Simulation summary

Fe₆C₃N₂ (R-3m), at a pressure of 4 GPa
functional: r2SCAN+rVV10
mean atomic volume: 8.8 Å³/atom

PdSi (F-43m)
functional: HISS
mean atomic volume: 19.6 Å³/atom
measured: PdSi (Pnma): volume = 14.65 Å³/atom (diffraction)